First-principles data

## SrSnO3 [P63/mmc], (10-10) surface
r²SCAN results
depth of the conduction band minimum below the vacuum level in semilocal DFT: 3.79 eV
semilocal ionisation potential IP = E_vac − EV: 5.65 eV
experiment: SrSnO3 (Pnma): ionisation energy 8.024 eV (film, 11 nm, in situ UPS)